Computed values

According to r²SCAN+D3(BJ)+SOC, BiSbSSe₂ (space group No. 6) has a formation enthalpy of -0.3 eV/atom.
According to r²SCAN+rVV10, MgSbTe₂Br (space group No. 12) (remark: doubtful: it includes the strain energy of another functional's geometry) has a formation enthalpy of -0.8 eV/atom.
According to r2SCAN, Ti₅CN₄ (space group No. 139) has a formation enthalpy of -1.8 eV/atom.
At the HSE06 level, MoPd₃Rh₅ (space group No. 44) (remark: doubtful: it includes the strain energy of another functional's geometry) shows a formation enthalpy of -0.1 eV/atom.
According to rMS-RPBEl, ZrS3 (space group P21/m) (remark: doubtful: it includes the strain energy of another functional's geometry) has a formation enthalpy of -1.2 eV/atom. Measurements on it find a formation enthalpy of -619.8 kJ/mol (powder, assessed value from Chemical Thermodynamics of Zirconium).
At the BEEF-vdW level, eta-AuSn₄ (space group No. 68) (remark: doubtful: it includes the strain energy of another functional's geometry) shows a formation enthalpy of 0.0 eV/atom. Experiment gives AuSn4 (η, Aea2) a formation enthalpy of -38.7 kJ/mol, or -0.0802 eV/atom (273 K).
According to PET-OMAD-S (machine-learned potential), Pd₄Au₃Sn₂ (space group No. 12) has a formation enthalpy of -0.4 eV/atom.
At the MACE-MPA-0 (machine-learned potential) level, orthorhombic lanthanum scandate (space group No. 62) shows a formation enthalpy of -3.7 eV/atom.